| Compound | Symmetry | System | Functional | Remark | Volume per atom [Å³ per atom] | lab value |
|---|---|---|---|---|---|---|
| Pt3SnS8 | P-3m1 | - | rev-vdW-DF2 | - | 19.4 | - |
| Cu3Se2 | Cmcm | - | PBEsol | - | 15.4 | Cu3Se2 (P-421m): volume 17.54 Å³/atom (diffraction) |
| Ge10Sn3SiC2 | Cm | uniaxially strained by +3.6% along [010] | PBEsol | - | 21.8 | - |
| TaNiF6 | I4/mmm | - | MACE-MPA-0 (machine-learned potential) | - | 15.8 | - |
| Ta | Fm-3m | - | LDA | - | 17.7 | Ta (P-421m): volume 18.44 Å³/atom (295 K, diffraction) |
| AlAg7 | Fmmm | - | MACE-MPA-0 (machine-learned potential) | - | 17.6 | - |
| ZnCd4O5 | R3m | - | MACE-MPA-0 (machine-learned potential) | - | 16.1 | - |
| hexagonal La2O2S | P-3m1 | +4.5% biaxial strain in the (0001) plane | r²SCAN | - | 20.8 | unstrained La2O2S (P-3m1): volume 19.70 Å³/atom (diffraction) |
| Sc2FeIr | P4/mmm | - | PBEsol | - | 15.5 | - |
| PdS | P6_3/mmc | - | MACE-MPA-0 (machine-learned potential) | - | 16.7 | PdS (P42/m): volume 17.07 Å³/atom (diffraction) |
| C26H28N4O2 | P2_1/c | external pressure of 0.5 GPa | rVV10 | - | 8.6 | C26H28N4O2 (P21/c) at ambient pressure: volume 9.32 Å³/atom (243 K, diffraction) |
| NiAs-type VS | P6_3/mmc | external pressure of 7.5 GPa | r²SCAN | - | 12.7 | VS (P63/mmc) at ambient pressure: volume 14.21 Å³/atom (diffraction) |
| CdSb2 | P-3m1 | - | PBEsol | - | 27.1 | - |
| ZrRuCoGa | F-43m | - | r²SCAN | - | 14.5 | - |
| AuO2F | C222_1 | - | LDA | doubtful: it relaxed to a cell whose proportions differ from the given one's by over 8% | 12.7 | - |
| LiNbWO6 | P-421m | - | HSE06 | - | 11.3 | volume 11.29 Å³/atom (diffraction) |